{"compound": "vanadium(III) chloride (VCl3)", "system": "Mg_V defect in a sheet, x_Mg = 25%", "method": "PBEsol", "total spin magnetic moment of the cell [μ_B]": 5, "largest local magnetic moment (spin contribution) [μ_B]": 1.571}
{"compound": "alpha-quartz silicon dioxide", "space_group": "P3221", "experiment": "volume 12.57 Å³/atom (diffraction)", "method": "MACE-MPA-0+D3(BJ) (machine-learned potential)", "volume per atom [A^3/atom]": 13}